AgAsS2 (R-3): calculated and measured properties

Lattice constant a. In the lab it is 13.98 Å (trechmannite, single crystal) and 13.967 Å (trechmannite, synthetic, hexagonal axes). Calculations give 13.74 Å with DFT (PBEsol).

Volume. In the lab it is 21.44 Å³/atom (diffraction). Calculations give 20.48 Å³/atom with DFT (PBEsol), 22.09 Å³/atom with DFT (r2SCAN), 22.28 Å³/atom with PET-MAD-S 1.6 (machine-learned potential), 21.24 Å³/atom with r2SCAN+rVV10 and 22.15 Å³/atom with r2SCANh.

Lattice constant c. Measurements give 9.12 Å (trechmannite, single crystal) and 9.135 Å (trechmannite, synthetic, hexagonal axes). Calculations give 9.018 Å with DFT (PBEsol).